Calculated properties

Q: What does PBE+D3(BJ) give for MnBi2Se2Te2 (R3m) ((0001)-plane biaxial strain: +2%)?
A: The magnetic moment per atom is 0.7 μ_B/atom.

Task: estimate the LDA result for InGaPAs (Pm) ((100)-plane biaxial strain: -1.5%).
Answer: energy relative to the unstrained structure 5.302 meV atom⁻¹ and mean in-plane stress (negative in compression) -2.450 GPa

Task: estimate the PBE result for Ti2NbN3 (C2/m).
Answer: volume 10 Å³/atom

Task: estimate the PBEsol result for cubic RbZnF3.
Answer: volume 14 Å³/atom
In experiments on RbZnF3 (P63/mmc), the volume is 14.50 Å³/atom (diffraction).